At the DFT-LDA level, perovskite bismuth indate (space group Pna2_1, orthorhombic) shows a computed smallest direct gap of 2.949 eV.
According to TASK, InSbS3 (space group Cmc2_1, orthorhombic) (uniaxial strain ∥ [010]: -2.4%) has a computed smallest direct gap of 1.742 eV.
According to AM05, Sr2CdO3 (space group I4/mmm, tetragonal) (P = 8 GPa) has a computed smallest direct gap of 1.988 eV.
In the lab, TiIrSb (F-43m) at ambient pressure shows a smallest direct gap of 2.4 eV (powder, diffuse reflectance). At the r²SCAN level, half-Heusler TiIrSb (space group F-43m) (at 2 GPa) shows a computed smallest direct gap of 1.967 eV.
According to r2SCANh, Pb3Sn3SeS5 (space group Cm) (+1.5% biaxial strain in the (100) plane, other dimensions held) has a computed smallest direct gap of 1.486 eV.
According to DFT-LDA, Rb2LiYF6 (space group Fm-3m, cubic) has a computed smallest direct gap of 6.869 eV.
According to HSE, Cd3Hg3Se2Te4 (space group Cm, monoclinic) (uniaxial strain ∥ [010]: +1.2%) has a computed smallest direct gap of 0.649 eV.
At the HISS level, AgCuGa2Te3S (space group Cm, monoclinic) ((001) in-plane biaxial strain of +3%, no out-of-plane cell relaxation) shows a computed smallest direct gap of 0.762 eV, an energy relative to the unstrained cell of 17.74 meV/atom and a mean in-plane stress, positive in tension of 3.438 GPa.